First-principles data

1. Zr-Ti-Co compound ZrTiCo$_2$ in Fm$\bar{3}$m, -0.8% (111) biaxial strain: EAM (force field) average volume per atom 15 Å3/atom
2. Ga$_4$SbBi$_3$ in R3m: PBEsol average volume per atom 31 Å3/atom
3. CdHg4Se3Te2 in Cm: BEEF-vdW average volume per atom 34 Å3/atom
4. Zn3Cd2S2Te3 in Cm: Stillinger-Weber (force field) average volume per atom 27 Å3/atom
5. TaW$_2$B$_4$ (tantalum tungsten boride) in Immm: PBEsol average volume per atom 10 Å3/atom
6. Nb-Ni-Bi compound Nb$_2$NiBi in P2$_1$/m, -0.5% (010) biaxial strain: HSE06 average volume per atom 18 Å3/atom
7. 3R-CuCNS, -2% (10$\bar{1}$0) biaxial strain: PET-OMat-S (machine-learned potential) average volume per atom 17 Å3/atom [experiment: unstrained CuCNS (Pbca): volume 16.53 Å³/atom (diffraction)]
8. Pd5Si2 in C2/c: r2SCAN average volume per atom 15 Å3/atom
9. C$_{20}$H$_{20}$F$_6$O$_4$PS$_{12}$ in P$\bar{1}$, P = 1.5 GPa: HSE06+D3(BJ) average volume per atom 11 Å3/atom [experiment: C20H20F6O4PS12 (P-1) at ambient pressure: volume 12.20 Å³/atom (293 K, diffraction)]
10. Li$_2$Na$_2$Rb$_2$SbP in Pm: PET-MAD-S 1.6+D3(BJ) (machine-learned potential) average volume per atom 30 Å3/atom
11. Ba-Rh-Sn compound BaRh$_2$Sn in P6$_3$/mmc: PET-MAD-S 1.6 (machine-learned potential) average volume per atom 25 Å3/atom
12. Ti-Mo-Co compound TiMoCo$_6$ in P$\bar{6}$m2, -2% (0001) biaxial strain: SevenNet-l3i5 (machine-learned potential) average volume per atom 11 Å3/atom